Calculated properties

LAK predicts that PtSeTe (P3m1) (remark: doubtful: it includes the strain energy of another functional's geometry) has a ΔH_f of -0.3 eV atom⁻¹.

PBEsol gives Pt3PdZn4 (Pmm2) (biaxial ε_∥ = +2.25%, (001) plane) a unit cell dimension a of 3.906 Å, a lattice parameter b of 4.038 Å, a unit-cell parameter c of 7.243 Å, a crystal density of 13.85 g/cc, a nearest-neighbor distance averaged over all atoms of 2.604 Å and a minimum first-shell distance around Pd of 2.586 Å.

Measurements on Gd2O2Te (I4/mmm) find a = 3.96, c = 12.547 Å (powder X-ray diffraction). PBEsol predicts that Gd2O2Te (I4/mmm) has a unit cell dimension a of 3.925 Å, a unit-cell parameter c of 12.44 Å, a crystal density of 8.216 g/cc and a nearest-neighbor distance averaged over all atoms of 2.490 Å.

When ZnSe (P63mc) is measured, the band gap is 2.8 eV (wurtzite). GW (G0W0 from PBEsol) gives hexagonal ZnSe a calculated bandgap of 2.4 eV.

In experiments on TiO (Fm-3m), the volume is 9.11 Å³/atom (diffraction). LDA predicts that TiO (P6_3/mmc) has a volume per atom of 9 Å³/atom.

PBE gives CeRh2As2 (P4/nmm) a ΔH_f of -0.9 eV atom⁻¹.

PBEsol gives Nb2CrCo3 (P6_3/mmc) a unit cell dimension a of 4.785 Å, a unit-cell parameter c of 7.579 Å, a crystal density of 9.162 g/cc and a nearest-neighbor distance averaged over all atoms of 2.476 Å.

As measured, ZnS (P63mc) has a band gap of 3.85 eV (4H). HSE06 gives 4H-ZnS a calculated direct band gap of 3.512 eV.

PBE predicts that SnCSi6 (P-42m) has a bulk elastic modulus of 90 GPa.

LDA gives PdNi7 (P2/m) (biaxial ε_∥ = +3%, (001) plane) a calculated bandgap of 0.0 eV.

PBEsol gives ordered Cs0.75Rb0.25Cl0.25I0.75 (R-3m) (biaxial ε_∥ = +1%, (10-10) plane) a unit-cell parameter c of 7.765 Å, a crystal density of 4.362 g/cc, a nearest-neighbor distance averaged over all atoms of 3.767 Å, a minimum first-shell distance around Cl of 3.767 Å, a longest Cl bond length in the first coordination shell of 3.883 Å and an ε_⊥ (normal to the (10-10) plane) of -0.664 %.

WC predicts that cubic SrMnO3 has a magnetic moment per atom of 0.0 Bohr magnetons per atom.